Simulation summary

DFT-PBEsol gives FeNiSi4 [P4/mmm] a formation enthalpy of -0.5 eV per atom.

PET-MAD-S 1.6 (machine-learned potential) predicts that In2GaAsSb2 [C2] (C2 order with 56% unlike pairs) has a formation enthalpy of 0.0 eV per atom.

SCAN gives ordered MnS0.5Te0.5 [P3m1] (remark: doubtful: it includes the strain energy of another functional's geometry) a formation enthalpy of -0.6 eV per atom.

DFT-PBE predicts that NaSr2O6I [Fm-3m] (remark: doubtful: it includes the strain energy of another functional's geometry) has a formation enthalpy of -1.5 eV per atom.

MACE-MPA-0 (machine-learned potential) gives Cd3Ga2SnO8 [Cm] a formation enthalpy of -1.6 eV per atom.

DFT (LDA) predicts that IrRu3 [R-3m] (remark: doubtful: it includes the strain energy of another functional's geometry) has a formation enthalpy of 0.1 eV per atom.

MACE-MPA-0 (machine-learned potential) predicts that Ca5Si3 [I4/mcm] has a formation enthalpy of -0.5 eV per atom. When Ca5Si3 (I4/mcm) is measured, the formation enthalpy is -442.4 kJ/mol, or -0.5731 eV/atom (powder, 298 K, Knudsen effusion mass spectrometry and microbalance).

DFT-PBEsol predicts that Ba2ZrTiO6 [Fm-3m] has a formation enthalpy of -3.3 eV per atom.

TPSS predicts that TiWSi4 [Amm2] (remark: doubtful: it includes the strain energy of another functional's geometry) has a formation enthalpy of -0.3 eV per atom.

MACE-MPA-0 (machine-learned potential) gives W2CoNi [P4/mmm] (remark: not the ground state) a formation enthalpy of 0.2 eV per atom.

SevenNet-l3i5 (machine-learned potential) gives ordered Mg0.4Zn0.6O [Imm2] a formation enthalpy of -1.9 eV per atom.

DFT-PBE predicts that CuZn3O4 [Cm] has a formation enthalpy of -1.1 eV per atom.

PET-OMAD-S (machine-learned potential) predicts that InB5P6 [P-62m] (remark: doubtful: it includes the strain energy of another functional's geometry) has a formation enthalpy of 0.2 eV per atom.

vdW-DF2 gives WHf3Se2Te6 [P3m1] (remark: doubtful: it includes the strain energy of another functional's geometry) a formation enthalpy of -0.4 eV per atom.

RPBE predicts that InBiF4 [Cmmm] has a formation enthalpy of -2.2 eV per atom.

rSCAN predicts that KBiRu2O6 [Imm2] (remark: doubtful: it includes the strain energy of another functional's geometry) has a formation enthalpy of -1.3 eV per atom.